First-principles data

PBE+D3(BJ) gives Mo₂S₂SeTe [P3m1] (biaxial ε_∥ = +2.4%, (0001) plane) an E(ε) − E(0) of 14.77 meV per atom and an avg. in-plane stress (+ = tension) of 4.913 GPa.
PBEsol predicts that HfW₂VO₈ [P2/m] has a ρ of 8.860 g/cm^3, an average nearest-neighbor distance ⟨d_NN⟩ of 1.974 Å, a lattice constant a of 4.669 Å, a cell parameter along the b axis of 3.143 Å, a cell length c of 9.263 Å and a lattice parameter β (conventional cell) of 90.42 °.
rVV10 gives NbPtS2Se2 [C2/m] (on the lattice of VPtS2Se2) an electronic density of states near the Fermi level (within about 0.2 eV) of 0.628 states/eV per atom.
MACE-MPA-0+D3(BJ) (machine-learned potential) predicts that Ga₆Se₅S [Cm] has a VRH shear modulus G of 21.77 GPa, a Hill-averaged Young's modulus of 54.73 GPa and a Poisson's ratio (Voigt–Reuss–Hill average) of 0.257.
HSEsol gives CdI2-type hafnium diselenide (biaxial ε_∥ = -1.5%, (0001) plane) a calculated direct gap E_g,dir of 1.901 eV. Measurements on unstrained HfSe2 (1T, P-3m1) find a smallest direct gap of 2.02 eV (reflectivity).
r2SCAN gives a free-standing 2D crystal of tungsten dioxide an ionization potential (IP) of 6.67 eV.
LDA gives MnFe2Pd4Ni5 [Pmm2] a magnetic moment per atom of 0.41 Bohr magnetons per atom.
r2SCAN predicts that Cd8Se3Te5 [Pm] (-1.2% uniaxial strain along [010]) has an E(ε) − E(0) of 0.703 meV per atom and a σ (uniaxial, tension positive) of -0.506 GPa.
HSE06@PBE gives ordered Mg₀.₅Hg₀.₅F₂ [Cmmm] a calculated energy band gap of 4.09 eV.
r2SCAN predicts that AlLa [Pm3̄m] has an electronic density of states near the Fermi level (within about 0.2 eV) of 0.302 states/eV per atom, an average electron speed at the Fermi level of 5.328 10⁵ m/s, a VRH shear modulus G of 31.75 GPa, a Hill-averaged Young's modulus of 78.99 GPa, a c11 of 71.18 GPa and a c12 of 41.56 GPa.
PBE predicts that In₃AlGa₂P₃As₃ [P31c] has a formation energy from the elements of -0.28 eV per atom.
PET-OMAD-S (machine-learned potential) predicts that a sheet of BiSb3SeTe5 has a lowest ω_opt(Γ) (< 0 if imaginary) of 28.82 cm-1.
r2SCAN gives wurtzite GaN [P63mc] a K_0 of 197 GPa. In experiments on it, the bulk modulus is 210 GPa (isotropic average of measured elastic constants).
PBEsol gives alpha-NaOH [Cmcm] a formation energy from the elements of -1.36 eV per atom. When NaOH (Cmcm) is measured, the formation enthalpy is -425 kJ/mol (rhombic, 298 K).
r2SCAN predicts that tin antimonide [P6/mmm] (at 3 gigapascals) (remark: without LO-TO splitting) has an ω_max(Γ) of 147 cm-1.
MACE-MPA-0 (machine-learned potential) predicts that InGa₂AlS₆ [R3] has a volume of 19.4 Å³/atom.